Compound & Space group & Case & Functional & Remark & Result & observed \\
\hline
lutetium oxide Lu₂O₃ & P3̄m1, #164 & - & DFT-HSE06 & - & calculated bandgap energy 5.96 eV & Lu2O3 (Ia-3): band gap = 5.5 eV (optical edge) \\
hafnium zirconium nitride HfZrN₂ & P3m1, #156 & - & optB86b-vdW & - & N(E) within ~0.4 eV of EF 0.328 states/eV per atom & - \\
Sc-Cd-Ag compound ScCd₃Ag₄ & Im3̄m, #229 & - & DFT-PBE & - & calculated bandgap energy 0.00 eV & - \\
cobalt zinc tantalum oxide CoZn₂Ta₂O₈ & C2/c, #15 & - & DFT-r2SCAN & - & net spin moment 0.23 μ_B/atom & - \\
Si₂C₃ & R3m, #160 & at 6 gigapascals & r2SCAN+rVV10 & - & a-axis lattice constant 2.768 Å; unit-cell edge length c 41.49 Å; ρ_calc 3.338 g/cm3; avg. NN distance rNN 1.727 Å; shortest Si nearest-neighbour distance 1.760 Å; maximum first-shell Si–neighbour separation r_max 2.356 Å & - \\
Cs3ZnCl5 & I4/mcm & - & DFT-PBE & - & calculated minimum direct band gap 4.657 eV & - \\
Heusler Rh2CuSn & Fm-3m & +3.6% biaxial strain in the (001) plane, other dimensions held & DFT-r2SCAN & - & lowest zone-center optical phonon frequency (negative if imaginary) 134.0 1/cm & - \\
W₂TeO₉ & P4/mmm, #123 & biaxial ε∥ = -1%, (001) plane & DFT-r2SCAN & - & V/N 13.3 A^3/atom & - \\
SiGe & I4̄m2, #119 & - & DFT-PBE & - & V/N 17.3 A^3/atom & - \\
Zr-Ti compound ZrTi & Pm3̄m, #221 & at 5 gigapascals & DFT-PBE & - & a-axis lattice constant 3.364 Å; ρ_calc 6.066 g/cm3; avg. NN distance rNN 2.914 Å; shortest Ti nearest-neighbour distance 2.914 Å; maximum first-shell Ti–neighbour separation r_max 2.914 Å; volume strain εV -4.715 % & - \\
SnO & Cmc21 & - & HSE06@PBE & - & calculated bandgap energy 1.95 eV & SnO (P4/nmm): band gap = 0.7 eV (indirect, approximate) \\
tungsten molybdenum telluride WMoTe₄ & - & isolated sheet & DFT-PBE & - & E_vac − E_VBM 4.80 eV & - \\
Ga₄PAs₃ & Pmm2, #25 & - & DFT-HSE06 & - & calculated minimum direct band gap 1.364 eV & Ga4PAs3 (alloy, F-43m): band gap = 1.72 eV (film, photoluminescence) \\
6H-GeC & P6₃mc, #186 & input structure: variant 1 in space group P63mc & optB88-vdW & - & V/N 12.5 A^3/atom & - \\
tungsten phosphide WP₂ & C2/m, #12 & +1.5% [010]/[001] shear strain & DFT-r2SCAN & - & avg. NN distance rNN 2.385 Å; shortest P nearest-neighbour distance 2.189 Å; maximum first-shell P–neighbour separation r_max 2.753 Å & - \\
calcium bismuth tin oxide CaBi₂SnO₆ & R3̄, #148 & biaxial ε∥ = +1.5%, (0001) plane & DFT-PBE & - & a-axis lattice constant 6.190 Å; unit-cell edge length c 14.42 Å; ρ_calc 7.001 g/cm3; avg. NN distance rNN 2.178 Å; shortest O nearest-neighbour distance 2.111 Å; maximum first-shell O–neighbour separation r_max 2.547 Å & - \\
tantalum niobium selenide TaNb₃Se₈ & P2/m, #10 & uniaxial [100] strain of -1.5% & GFN1-xTB (tight binding) & - & V/N 18.4 A^3/atom & - \\
Mn & Im3̄m, #229 & - & DFT-r2SCAN & - & N(E) within ~0.2 eV of EF 1.928 states/eV per atom; mean Fermi velocity ⟨vF⟩ 2.404 10⁵ m/s; near-EF spin polarization 77.35 %; stiffness matrix element C11 103.6 GPa; stiffness matrix element C12 344.0 GPa; stiffness matrix element C44 140.6 GPa & - \\
Ga₃SbSe₆ & - & isolated sheet & DFT (LDA) & - & avg. NN distance rNN 2.450 Å; vertical distance between the top and bottom atoms 6.587 Å; a-axis lattice constant 3.823 Å; cell parameter along the b axis 6.665 Å; average distance from the Ga site to its 6 nearest neighbors 2.789 Å & - \\
CsSbP2O8 & P-3 & +1.6% uniaxial strain along [0001] & optB88-vdW & - & direction-averaged hole mass mh (harmonic mean) 2.590 m₀; energy relative to the unstrained structure 0.552 meV per atom; uniaxial stress σ (positive in tension) 0.486 GPa & - \\
AlTaO4 & C2/m & - & DFT-PBEsol & without LO-TO splitting & highest Γ-point phonon frequency 943 1/cm & - \\
CaZnAsI & Pmm2 & on the lattice of SrZnAsI & DFT-PBEsol & - & avg. NN distance rNN 2.680 Å; average distance from the Ca site to its 4 nearest neighbors 2.989 Å & - \\
Li-Ag-Zn-Pb compound Li₂Ag₄ZnPb & R3̄m, #166 & - & RPBE+D3+SOC & doubtful: it includes the strain energy of another functional's geometry & heat of formation -0.23 eV/atom & - \\
Bi₄Si₃O₁₂ & I4̄3d, #220 & - & DFT-PBE & - & V/N 14.9 A^3/atom & volume = 14.32 Å³/atom (diffraction) \\
Pt4Mn3Al & Im-3m & - & MACE-MPA-0 (machine-learned potential) & not the ground state & V/N 14.9 A^3/atom & - \\
wurtzite InN & - & at 3 gigapascals & PET-OMAD-S (machine-learned potential) & - & V/N 15.2 A^3/atom & InN (P63mc) at ambient pressure: volume = 15.39 Å³/atom (diffraction) \\
indium gallium phosphide In₃GaP₄ & Amm2, #38 & ordered Amm2 structure & MACE-MPA-0 (machine-learned potential) & - & V/N 25.3 A^3/atom & - \\
niobium germanide Nb₅Ge₃ & I4/mcm, #140 & - & DFT-r2SCAN & - & a-axis lattice constant 6.683 Å; unit-cell edge length c 12.02 Å; ρ_calc 8.444 g/cm3; avg. NN distance rNN 2.628 Å; shortest Nb nearest-neighbour distance 2.603 Å; maximum first-shell Nb–neighbour separation r_max 3.212 Å & a = 10.14, c = 5.15 Å (W5Si3 type, phase composition given as NbGe0.54), density = 8.55 g/cm³ (W5Si3 type, X-ray density) \\
In₄Te₂SeS & P3m1, #156 & [112̄0] axis strained by +1%, remaining dimensions unchanged & PET-OMat-S+D3(BJ) (machine-learned potential) & - & energy relative to the unstrained structure 0.537 meV per atom; uniaxial stress σ (positive in tension) 0.546 GPa & - \\
zirconium titanium nitride ZrTi₂N₃ & I4/mmm, #139 & - & PW91 & - & calculated bandgap energy 0.00 eV & - \\
HfTiS₂Se₂ & - & isolated sheet, biaxially strained in plane by -1.6% & DFT-r2SCAN & - & E_vac − E_CBM 5.51 eV & - \\
sodium lanthanum titanium oxide NaLaTi₂O₆ & Fm3̄m, #225 & - & DFT-r2SCAN & - & a-axis lattice constant 7.750 Å; ρ_calc 5.046 g/cm3; avg. NN distance rNN 2.098 Å; shortest O nearest-neighbour distance 1.937 Å; maximum first-shell O–neighbour separation r_max 1.937 Å & - \\